{"formula": "GeSi5", "sg": "C2/m", "case": "-1% uniaxial strain along [001]", "xc": "DFT (PBEsol)", "strain energy per atom [meV/atom]": 1.257, "uniaxial stress (tension positive) [GPa]": -1.953}
{"formula": "Mn3Co4AgO12", "sg": "Im-3", "xc": "PBE+U", "maximum local spin moment [Bohr magnetons]": 3.920}
{"formula": "Pb2ZnS2Se", "sg": "P3m1, trigonal", "xc": "PET-MAD-S 1.6 (machine-learned potential)", "E_f [eV/atom]": -0.63}
{"formula": "B4 magnesium monoxide", "case": "+5.4% shear strain between [1-100] and [0001]", "xc": "PBE+D3(BJ)-ATM", "m_e* [m_0]": 0.34}
{"formula": "Y2ScInN4", "sg": "Cmme, orthorhombic", "xc": "r2SCAN meta-GGA", "ΔE vs. I-4m2 order [meV/atom]": -2.348}
{"formula": "In2AlAsSb2", "sg": "P3m1, trigonal", "xc": "DFT (PBEsol)", "lowest ω_opt(Γ) (< 0 if imaginary) [cm-1]": 35.38}
{"formula": "Ni2Ag3Al3", "sg": "P4mm, tetragonal", "xc": "DFT (PBEsol)", "volume [Å3/atom]": 14.3}
{"formula": "CdZnTe2", "sg": "R3m, rhombohedral", "case": "-1.2% biaxial strain in the (0001) plane", "xc": "bond-order (force field)", "volume [Å3/atom]": 30.2}
{"formula": "Ni2Cu3", "sg": "C2/m", "case": "-0.75% biaxial strain in the (100) plane", "xc": "PET-MAD-S 1.6 (machine-learned potential)", "volume [Å3/atom]": 10.9}
{"formula": "rock-salt hafnium(IV) carbide", "case": "-1% uniaxial strain along [001]", "xc": "DFT (PBEsol)", "volume [Å3/atom]": 12.1}
{"formula": "MgCdZnO3", "sg": "P-3m1", "case": "+2% biaxial strain in the (11-20) plane, other dimensions held", "xc": "DFT (PBEsol)", "mean NN distance [Å]": 2.186, "min. Zn–1NN distance [Å]": 2.155, "distance from zinc to the furthest atom in its first coordination sphere [Å]": 2.240}
{"formula": "K5AgTe3", "sg": "P-62m", "case": "at 2 GPa", "xc": "DFT (PBEsol)", "relative volume change [%]": -14.12}
{"formula": "YScInN3", "sg": "Cm, monoclinic", "xc": "PET-OMat-S (machine-learned potential)", "E_f [eV/atom]": -1.12}
{"formula": "c-sodium tetrathioantimonate", "xc": "r2SCAN meta-GGA", "volume [Å3/atom]": 23.0, "expt.": "Na3SbS4 (P-421c): volume 23.39 Å³/atom (diffraction)"}
{"formula": "zinc-blende CdTe", "sg": "F-43m", "xc": "PET-OMAD-S (machine-learned potential)", "bulk modulus K [GPa]": 41, "expt.": "bulk modulus 42 GPa (zincblende)"}
{"formula": "TaWSe2S2", "case": "two-dimensional crystal", "xc": "DFT-LDA", "electronic density of states near the Fermi level (within about 0.2 eV) [states/eV per atom]": 0.481}